Crystal; Symmetry; Case; Functional; Remark; Result; expt.
Cd2Zn3S2Te3; R3m; (0001) in-plane biaxial strain of +0.8%; HSE06; -; volume 27.9 Å^3/atom; -
beta-MoB; Cmcm; +1% biaxial strain in the (010) plane; WC; -; "electronic DOS in a window of about ±0.2 eV centered on the Fermi energy 0.456 states/eV per atom; avg. Fermi velocity v_F 5.712 10⁵ m/s"; -
ReRh2; Cmcm; -; PBEsol; -; volume 13.7 Å^3/atom; -
HfZrCo2As2; P-4m2; on the lattice of HfZrIr2As2; HSE06; -; calculated E_g^dir 1.518 eV; -
CdIn2GeO6; R-3; -; r2SCAN; -; "ρ 7.018 g/cm^3; mean nearest-neighbor separation 1.984 Å; length of lattice vector a 5.516 Å; unit-cell edge length c 13.76 Å; mean distance between the germanium site and the 6 closest atoms 1.906 Å"; -
N; C2221; at a pressure of 1 GPa; MACE-MPA-0+D3(BJ) (machine-learned potential); without LO-TO splitting; ω_max(Γ) 2434 cm-1; N2 (Pa-3) at ambient pressure: highest zone-centre phonon = 2328 cm⁻¹ (Raman)
NbTa2W3; P4/mmm; -; r2SCAN+SOC; -; volume 16.8 Å^3/atom; -
RuB; Immm; -; LDA; -; "electronic DOS in a window of about ±0.2 eV centered on the Fermi energy 0.307 states/eV per atom; avg. Fermi velocity v_F 6.229 10⁵ m/s"; -
CuBiOTe; P4/nmm; -0.75% uniaxial strain parallel to [100]; PET-MAD-S 1.6 (machine-learned potential); without LO-TO splitting; ω_max(Γ) 386 cm-1; -
L12 Fe3Pt; Pm-3m; +1.5% biaxial strain in the (111) plane; MACE-MPA-0 (machine-learned potential); without LO-TO splitting; ω_max(Γ) 214 cm-1; -
Ru2Ga3; I4/mmm; +0.75% uniaxial strain parallel to [100]; PBEsol+DMFT; -; "maximum dynamically screened moment of a d shell in the paramagnetic state 0.050 μ_B; largest instantaneous d-shell magnetic moment 1.440 μ_B; quasiparticle mass enhancement 1/Z 1.100"; -
Pb2ScTaO6; P4/mmm; -; r2SCAN; -; ΔH_f -2.58 eV per atom; -
MgCdO2; R3m; -; HSE06; -; calculated energy band gap 2.16 eV; -
Mo4Sn3PbO16; R3; -; PET-OMAD-S (machine-learned potential); -; "Hill-averaged shear modulus G_H 15.63 GPa; E_VRH 38.03 GPa; maximum zone-centre phonon frequency ω_max of the modelled cell 906.0 cm-1; E_mix (ref. MoSnO4 and MoPbO4, both P213) -0.491 meV/atom; ν_VRH 0.217; longitudinal sound speed in the polycrystalline material 2.911 km/s"; -
RePt3; I4/mmm; -; MACE-MPA-0 (machine-learned potential); -; bulk modulus B_0 324 GPa; -
AlAs; -; [001]–[110] shear strain: +2.4%; LDA; -; calculated E_g^dir 1.669 eV; unstrained AlAs (F-43m): smallest direct gap = 2.9 eV (300 K)